Simulation summary

| compound | symmetry | system | method | remark | cell volume per atom [A^3/atom] | experiment |
|---|---|---|---|---|---|---|
| SrAl₂O₄ | Pnma | - | rigid-ion Morse (force field) | - | 10 | SrAl2O4 (P21): volume 13.71 Å³/atom (diffraction) |
| GaB₃PAs₃ | Cm | - | SCAN+rVV10 | - | 15 | - |
| Na₂O | P4₂/mnm | - | N12 | - | 16 | Na2O (Fm-3m): volume 14.25 Å³/atom (diffraction) |
| Pb₅Sn₃Se₈ | R3̄m | - | HSE | - | 29 | - |
| HgCd3S2Te2 | P3m1 | - | Stillinger-Weber (force field) | - | 29 | - |
| ScFeO₃ | Amm2 | - | HSEsol | not the ground state | 13 | - |
| MgMnPt2 | Pmmm | +1.5% uniaxial strain along [110] | GGA-PBEsol | - | 15 | - |
| LiCu₂VSe₄ | P4̄2m | - | r²SCAN | - | 24 | - |
| ordered CdS₀.₇₅Te₀.₂₅ | Amm2 | - | HISS | - | 27 | - |
| Ca2TaN3 | C2/c | - | HSEsol | - | 15 | - |
| AgTl₂AlF₆ | Fm3̄m | - | WC | - | 15 | - |
| Na2CdSnS4 | I-4 | - | vdW-DF3-opt1 | - | 26 | - |
| Cu₂CdSiSSe₃ | Cm | under uniaxial strain of +0.8% in the [100] direction | TM | - | 21 | - |
| BaPdSb₂ | Cmcm | - | vdW-DF-cx | - | 28 | - |
| Al₅AgSe₈ | F4̄3m | - | GGA-PBEsol | - | 22 | - |
| YNi₂Ga₂C | P4/mmm | - | GGA-PBEsol | - | 13 | - |